NiWO4 (space group P2/c) was studied in DFT (PBE), where its formation energy equals -1.66 eV/atom. Experiment gives NiWO4 (P2/c) a formation enthalpy of -1130 kJ/mol (298 K, Kubaschewski's thermochemical tables).
Within DFT (PBEsol), the (11-20) surface of Si3Ge2Sn (space group P3m1) (4.0 Å film, hydrogen-capped) is found to have an ionization energy of 4.99 eV.
P at the N position (site 1 of 4) in ordered Ga0.75Al0.25N (space group P3m1, No. 156) (1 in 16) was studied in DFT (PBEsol), where its ΔE_sub equals 3.16 eV.
ordered In0.5Ga0.5P (space group Pmn2_1, No. 31) was studied in PET-OMAD-S+D3(BJ) (machine-learned potential), where its volume per atom equals 22.0 Å3/atom.
pyrite-type NiP2 was studied in DFT (PBEsol), where its formation energy equals -0.50 eV/atom. As measured, NiP2 (C2/c) has a formation enthalpy of -129.3 kJ/mol (298 K, relative to white phosphorus).
Within DFT-LDA, a nanosheet of ordered W0.5Mo0.5S2 (space group Pmma, No. 51) (2 layers) is found to have an electron affinity of 4.46 eV.
A neutral Si antisite on the Ge site (site 1 of 5) in ordered Si0.5Ge2.5N4 (space group Cc, No. 9) (28-atom cell, from the pure elements) was studied in PET-OMat-S (machine-learned potential), where its formation enthalpy equals -2.29 eV.
ordered Sn0.5Si0.5O2 (space group Fmmm, No. 69) was studied in DFT (PBE) (remark: doubtful: it includes the strain energy of another functional's geometry), where its formation energy equals -1.91 eV/atom.
the (1 0 0) Zn3SSe2 surface (space group Cmc2_1, No. 36) (11.7 Å film) was studied in revPBE, where its calculated band gap equals 2.55 eV.
A neutral Cu antisite on the Y site in B2 YCu (32-atom cell, Y-rich) was studied in DFT (r2SCAN), where its formation enthalpy equals 2.15 eV.
Within DFT (PBEsol), a neutral Se antisite on the S site in TaMoSSe3 (space group P3m1, No. 156) (24-atom cell, from the pure elements) (remark: doubtful: it includes the strain energy of another functional's geometry) is found to have a formation enthalpy of 0.44 eV.
the (10-10) GeTe surface (space group P6_3/mmc, No. 194) (11.0 Å film) was studied in SevenNet-0 (machine-learned potential), where its surface formation energy equals 0.21 J m-2.
A neutral Li-site vacancy (13-fold site) in Li2Si (space group R-3m, No. 166) (24-atom cell, Si-rich) was studied in r2SCAN+D3(BJ) (remark: doubtful: it includes the strain energy of another functional's geometry), where its formation enthalpy equals 0.98 eV.
Within DFT (PBE), the (0 1 0) MgZn2Se3 surface (space group Imm2, No. 44) (18.3 Å film) is found to have a calculated band gap of 1.93 eV.
Within DFT (r2SCAN), a nanosheet of ZrNCl (space group R-3m, No. 166) (2 layers) is found to have an electron affinity of 4.75 eV.
A neutral P antisite on the Fe site in LaFe4P12 (space group Im-3, No. 204) (34-atom cell, from the pure elements) was studied in DFT (r2SCAN) (remark: doubtful: it includes the strain energy of another functional's geometry), where its formation enthalpy equals 2.14 eV.